Computed values

[DFT (r2SCAN)] NiAgCuAl in Pmmm, orthorhombic: volume = 13.1 Å³/atom
[hybrid DFT (HSE06)] Bi2Si2O7 in C2/m, monoclinic: volume = 13.9 Å³/atom
[rVV10] C4H12Br4FeAs in F-43m, cubic: volume = 14.9 Å³/atom
[DFT (LDA)] BaPt3Cu2 in P6/mmm: volume = 17.1 Å³/atom
[rigid-ion Morse (force field)] magnesium metasilicate post-perovskite, (001) biaxial strain, ε = -3%: volume = 8.4 Å³/atom; vs experimental value: unstrained MgSiO3 (Pbca): volume 10.43 Å³/atom (diffraction)
[r²SCAN+D3(BJ)] C7H7N5O2S in P-1, triclinic, 6 GPa: volume = 8.4 Å³/atom; vs experimental value: C7H7N5O2S (P-1) at ambient pressure: volume 10.99 Å³/atom (296 K, diffraction)
[AM05] Sr2Ni4Mg3Zn3 in P6/mmm, hexagonal: volume = 18.2 Å³/atom
[SevenNet-0 (machine-learned potential)] Zn2GeTiP4 in I-4, tetragonal: volume = 21.2 Å³/atom
[DFT (r2SCAN)] RhSn in Pnma, orthorhombic, (100) biaxial strain, ε = -1.2%: volume = 18.6 Å³/atom; vs experimental value: unstrained RhSn (P213): volume 16.92 Å³/atom (diffraction)
[WC] BiCrF6 in R-3, rhombohedral (remark: doubtful: it relaxed to a cell whose proportions differ from the given one's by over 8%): volume = 14.3 Å³/atom
[DFT-PBEsol] MgCd3Te4 in Pm-3m, cubic: volume = 26.8 Å³/atom
[DFT (r2SCAN)] NbZn2Co in P4/mmm, tetragonal: volume = 13.8 Å³/atom
[DFT-PBEsol] Rh5Au in P4/mmm, tetragonal: volume = 14.1 Å³/atom
[r²SCAN+rVV10] SnS in Imm2: volume = 27.2 Å³/atom; vs experimental value: SnS (Pnma): volume 24.54 Å³/atom (diffraction)
[DFT (r2SCAN)] CsVCl6 in F-43m, cubic: volume = 32.9 Å³/atom
[DFT (r2SCAN)] Ni5Ir in P4/mmm, tetragonal: volume = 11.4 Å³/atom
[hybrid DFT (HSE06)] BaMn2F6 in P-31m, trigonal: volume = 16.8 Å³/atom
[DFT-PBEsol] 15R-zinc sulfide in R3m, rhombohedral: volume = 19.2 Å³/atom; vs experimental value: volume 19.85 Å³/atom (15-layer polytype, diffraction)
[DFT-PBEsol] Ta3Cr2 in I4/mmm, tetragonal, (001) biaxial strain, ε = +2.4%: volume = 15.4 Å³/atom
[DFT (r2SCAN)] CaPd5 in F-43m, cubic: volume = 17.2 Å³/atom; vs experimental value: CaPd5 (P6/mmm): volume 16.15 Å³/atom (diffraction)
[DFT (r2SCAN)] Pb2SiTeSe3 in P21/m, monoclinic: volume = 29.7 Å³/atom
[DFT (r2SCAN)] monoclinic yttrium niobate, (010) biaxial strain, ε = -0.75%: volume = 12.2 Å³/atom; vs experimental value: unstrained YNbO4 (C2/c): volume 12.22 Å³/atom (diffraction)
[MACE-MPA-0 (machine-learned potential)] V5Ge in P-62m: volume = 13.6 Å³/atom
[DFT-PBEsol] CsRb3Na2Li2Te4 in Fmm2, orthorhombic: volume = 34.9 Å³/atom